First-principles data

compound	symmetry	case	theory	volume [Å³/atom]	experiment
LaNiSb2	P4/nmm, #129	ε_biax = +0.5% in the (110) plane	SevenNet-0 (machine-learned potential)	24.7	-
YHf2N3	I4/mmm, #139	-	PBEsol	12.2	-
Y2CN2O2	P-3m1, #164	-	LDA	13.2	-
Ba2MgTe2F2	P-4m2, #115	-	LDA	26.6	-
TaCu3	Fm-3m, #225	-	MACE-MPA-0 (machine-learned potential)	13.5	-
GaAl2NP2	Imm2, #44	pressure: 6 GPa	PBEsol	15.9	-
TiNiCuAl	F-43m, #216	ε_biax = +1% in the (001) plane	vdW-DF-C09	12.9	-
CsRbTe	F-43m, #216	-	MACE-MPA-0 (machine-learned potential)	55.4	-
Li3Tl	Fm-3m	at 3 GPa	AM05	16.7	Li3Tl (Fm-3m) at ambient pressure: volume = 18.55 Å³/atom (diffraction)
TaCu2Zn3	P4/mmm	-	PBEsol	13.3	-
SeO2	Ima2	-	PBEsol	16.7	SeO2 (P42/mbc): volume = 14.58 Å³/atom (139 K, diffraction)
CdHg5Se2Te4	Cm, #8	pressure: 2 GPa	r2SCAN+D3(BJ)	31.5	-